Task: estimate the SevenNet-l3i5 (machine-learned potential) result for Au4Ag3In2 (C2/m, No. 12).
Answer: formation enthalpy -0.13 eV/atom

Task: estimate the r2SCAN+SOC result for BaAgCuS2 (Cmme, No. 67).
Answer: formation enthalpy -1.09 eV/atom

Q: What does PET-OMat-S (machine-learned potential) give for a 2D sheet of tolbachite (copper dichloride) (C2/m, No. 12) (thickness 1 layer) (remark: doubtful: it includes the strain energy of another functional's geometry)?
A: The formation enthalpy is -0.68 eV/atom.

Q: What does PET-OMat-S (machine-learned potential) give for Ti6IrCo (I4/mmm, No. 139)?
A: The formation enthalpy is -0.36 eV/atom.

Task: estimate the BEEF-vdW result for NiPt (P2/m, No. 10) (remark: doubtful: it includes the strain energy of another functional's geometry).
Answer: formation enthalpy -0.05 eV/atom
Measurements on NiPt (P4/mmm) find a formation enthalpy of -19 kJ/mol (298 K, calorimetry).

Q: What does DFT-r2SCAN give for Hf2ZrTi3Sn3 (Amm2)?
A: The formation enthalpy is -0.43 eV/atom.

Q: What does vdW-DF2 give for AgCoF4 (Cmmm, No. 65) (remark: not the ground state; doubtful: it includes the strain energy of another functional's geometry)?
A: The formation enthalpy is -1.77 eV/atom.

Task: estimate the PET-MAD-S 1.6 (machine-learned potential) result for LiAg3Hg2Si2Se8 (P1).
Answer: formation enthalpy -0.45 eV/atom

Task: estimate the r2SCAN-L result for Ti5Fe4Ga (P4/mmm, No. 123) (remark: doubtful: it includes the strain energy of another functional's geometry).
Answer: formation enthalpy -0.35 eV/atom

Task: estimate the DFT-PBEsol result for Cs3NaAu2As2 (Pm, No. 6).
Answer: formation enthalpy -0.44 eV/atom

Q: What does rev-vdW-DF2 give for Ga2BN3 (Amm2, No. 38)?
A: The formation enthalpy is -0.53 eV/atom.

Q: What does PET-MAD-S 1.6 (machine-learned potential) give for a 2D sheet of Ta2S (P4/nmm, No. 129) (thickness 1 layer) (remark: doubtful: it includes the strain energy of another functional's geometry)?
A: The formation enthalpy is -0.70 eV/atom.

Q: What does DFT-PBEsol give for Pd2Al (I4/mmm, No. 139)?
A: The formation enthalpy is -0.79 eV/atom.

Q: What does DFT-r2SCAN give for Cd4ZnS5 (I-4, No. 82)?
A: The formation enthalpy is -0.83 eV/atom.

Task: estimate the DFT-HSE06 result for Ti3PN (Cmcm, No. 63) (remark: doubtful: it includes the strain energy of another functional's geometry).
Answer: formation enthalpy -1.54 eV/atom

Q: What does DFT-PBEsol give for Pt8SeS7 (P1, No. 1)?
A: The formation enthalpy is -0.42 eV/atom.

Q: What does DFT-HSE06 give for Sc2Pd4ZnIn (R-3m) (remark: doubtful: it includes the strain energy of another functional's geometry)?
A: The formation enthalpy is -0.98 eV/atom.

Task: estimate the DFT-r2SCAN result for Ir3Co11 (P-6m2, No. 187).
Answer: formation enthalpy 0.05 eV/atom

Q: What does DFT-HSE06 give for LaCu2GaGe (P4/nmm, No. 129)?
A: The formation enthalpy is -0.58 eV/atom.

Task: estimate the SG4 result for PtCu2Al (C2/m) (remark: doubtful: it includes the strain energy of another functional's geometry).
Answer: formation enthalpy -0.42 eV/atom

Q: What does DFT-HSE06 give for V8CrW3 (C2/m, No. 12)?
A: The formation enthalpy is 0.05 eV/atom.

Q: What does PET-MAD-S 1.6 (machine-learned potential) give for CaPtH4 (Immm, No. 71)?
A: The formation enthalpy is -0.50 eV/atom.

Task: estimate the SevenNet-0+D3(BJ) (machine-learned potential) result for BaCaAl4O8 (Pm).
Answer: formation enthalpy -3.07 eV/atom

Task: estimate the DFT-HSE06 result for Pd3B (P6322, No. 182) (remark: doubtful: it includes the strain energy of another functional's geometry).
Answer: formation enthalpy -0.36 eV/atom

Q: What does DFT-PBEsol give for Sc4BiS3 (Pmmm)?
A: The formation enthalpy is -1.57 eV/atom.

Q: What does MS-PBEl give for KPtO6I (P312) (remark: doubtful: it includes the strain energy of another functional's geometry)?
A: The formation enthalpy is -0.68 eV/atom.

Task: estimate the DFT (LDA) result for indium sesquitelluride (In2Te3) (R-3c, No. 167) (remark: doubtful: it includes the strain energy of another functional's geometry).
Answer: formation enthalpy -0.18 eV/atom
Measurements on In2Te3 (F-43m) find a formation enthalpy of -47 kcal/mol (298 K).

Task: estimate the DFT-HSE06 result for SrEu3Mg4Bi8 (Amm2, No. 38).
Answer: formation enthalpy -0.70 eV/atom

Q: What does PET-OMat-S (machine-learned potential) give for SrHfSb2 (R-3m, No. 166)?
A: The formation enthalpy is -0.72 eV/atom.

Task: estimate the PET-OMat-S (machine-learned potential) result for Ca4Tl4S4Br3Cl (R3m) (remark: doubtful: it includes the strain energy of another functional's geometry).
Answer: formation enthalpy -1.55 eV/atom

Task: estimate the MACE-MPA-0 (machine-learned potential) result for MnPt6Zn5 (Cmmm) (remark: not the ground state).
Answer: formation enthalpy -0.55 eV/atom

Task: estimate the PET-OMat-S (machine-learned potential) result for NbIr2 (I41/amd).
Answer: formation enthalpy -0.56 eV/atom